With PBE, we obtain for the (100) face of monoclinic GaAlO3 [No. 12] (17.5 Å thick) a calculated energy gap of 3.17 eV. As measured, GaAlO3 (alloy, R-3c) has a band gap of 6.45 eV (film, XPS energy-loss onset).
Calculations on a 2D slab of 1T-hafnium diselenide [No. 164] (2-layer-thick film) with PBE+rVV10L yield a calculated energy gap of 0.39 eV. In experiments on bulk HfSe2 (P-3m1), the band gap is 1.1 eV.
Calculations on GeSi2C2Sn [No. 44] with rev-vdW-DF2 yield a calculated energy gap of 0.00 eV.
With PBE+D3(BJ), we obtain for V2W2S7Se [Pm] a calculated energy gap of 0.00 eV.
With LDA, we obtain for SnBiSbTe4 [No. 160] a calculated energy gap of 0.18 eV.
With PBEsol, we obtain for the (100) face of Cd3SeTe2 [No. 44] (4.5 Å thick) a calculated energy gap of 1.96 eV.
Calculations on the (010) face of BiSbSe3 [No. 9] (7.5 Å thick) with HSE06@PBE yield a calculated energy gap of 1.70 eV.
Calculations on CdBiO2Cl [No. 11] with optB86b-vdW yield a calculated energy gap of 2.94 eV.